| Compound | Space group | Case | Method | Result | experiment |
|---|---|---|---|---|---|
| AuBGeS4 | I-4 | - | DFT (PBEsol) | volume 19.1 Å³ per atom | - |
| In2Al3PAs4 | Imm2 | +3% biaxial strain in the (001) plane, other dimensions held | GW (G0W0 from HSE06) | calculated band gap 1.70 eV | - |
| C4H6 | C2/m | -1.5% biaxial strain in the (001) plane | rVV10 | hole mass (harmonic mean over directions) 1.235 m_e; energy relative to the unstrained cell 0.246 meV/atom; mean in-plane stress, positive in tension -0.298 GPa | - |
| fcc Fe | Fm-3m | - | MS-B86bl | volume 11.9 Å³ per atom | volume 11.89 Å³/atom (diffraction) |